First-principles data

tetragonal AlGa2CdBa (I-4m2) by PET-MAD-S 1.6 (machine-learned potential) (remark: without LO-TO splitting) => highest-frequency Γ mode without LO–TO splitting 228 cm-1
tetragonal In3SbSe2 (I4/mmm), +2.4% strain applied along the [110] axis by MACE-MPA-0 (machine-learned potential) => softest optical mode frequency at q = 0 (negative if unstable) -37.08 cm-1
HfTa2MoO6 (R3) by PBEsol (remark: doubtful) => softest optical mode frequency at q = 0 (negative if unstable) 82.90 cm-1
FeNi4 (Immm), +1.5% biaxial strain in the (100) plane by HSE06 => volume 11.5 Å³/atom
rhombohedral AlCoBa2 (R3m) by PBEsol => calculated electronic band gap 0.00 eV
tetragonal AgMgP (P4/nmm) by vdW-DF2 => formation energy -0.25 eV atom⁻¹
MgHfZrIn3 (I4/mmm) by PBEsol (remark: doubtful: the cell and its end members may not have kept one structure) => energy relative to the composition-weighted average of MgHf2In3 and MgZr2In3 in their P4/mmm forms -0.131 meV atom⁻¹
monoclinic Hg2ZnS3 (Cc) by PBE0 => volume 23.7 Å³/atom
rhombohedral ZrBaO3 (R-3c) by GW (G0W0 from HSE06) => calculated electronic band gap 5.16 eV; vs experiment: ZrBaO3 (cubic perovskite, Pm-3m): band gap 5.33 eV
Hf2Se3Te (Cm), at 8 GPa by r2SCAN+D3(BJ) (remark: without LO-TO splitting) => highest-frequency Γ mode without LO–TO splitting 234 cm-1
orthorhombic Ga4PAsSb2 (Pmm2), -1.5% strain applied along the [010] axis by PBEsol => calculated electronic band gap 0.00 eV
zinc-blende ZnS (F-43m), biaxially strained by +0.5% in the (111) plane by PBEsol+D3 => calculated electronic band gap 2.14 eV; vs experiment: unstrained ZnS (cubic, F-43m): band gap 3.68 eV (298 K)
tetragonal GaZn2Hf3 (P4/mmm) by PBEsol => formation energy -0.28 eV atom⁻¹
TiIrRhCd (F-43m) by HSE12 => N(E) within ~0.2 eV of E_F 0.090 states/eV per atom
monoclinic Zn6S5Te (Cm), -1% strain applied along the [010] axis by r²SCAN => volume 20.9 Å³/atom
CrB-type MnB by vdW-DF-cx => volume 8.2 Å³/atom; vs experiment: MnB (Pnma): volume 8.59 Å³/atom (300 K, diffraction)